Calculated properties

Compound	Symmetry	Case	Method	Computed smallest valence-to-conduction band gap at the same k-point [eV]	measured
cubic LaAlO3	Pm-3m	-2% biaxial strain in the (111) plane	rSCAN	4.022	unstrained LaAlO3 (R-3c): band gap 5.6 eV (single crystal, optical measurement)
ordered Hf0.75Zr0.25O2	P-42m	-	HSE06@PBE	6.497	-
ordered Sn0.25Si0.75O2	C2	-	PBE0@PBE	6.205	-
yttrium scandium aluminum nitride (YScAlN3)	P3m1	-	DFT (PBEsol)	1.393	-
magnesium beryllium selenide (MgBeSe2)	R-3m	-	HSE06@PBE	2.271	-
Mg7ZnSe6Te2	Amm2	-	PBE0@PBE	3.297	-
TaNbO5	Pm	at 6 GPa	HSE06@PBE	4.625	-
ordered Ga0.5In0.5As	P3m1	-	HSE03	0.282	Ga0.5In0.5As (alloy, F-43m): band gap 0.72 eV (polycrystal, 300 K, direct, n = 5e16 to 2.5e18 cm-3, photoconductivity)